Computed values

CuO (P42/mmc), (110) in-plane biaxial strain of +2.25% by DFT-r2SCAN => volume 10.8 Å³/atom; vs experimental value: unstrained CuO (C2/c): volume 10.11 Å³/atom (diffraction)
Fe2PtPd2Ni2 (C2/m) by MACE-MPA-0 (machine-learned potential) => volume 13.4 Å³/atom
CaScAl6 (P4/mmm), +3% biaxial strain in the (001) plane by PET-OMat-S (machine-learned potential) => volume 19.4 Å³/atom
AsO (Cmc21), under 4.5 GPa by r2SCAN+D3(BJ) => volume 13.4 Å³/atom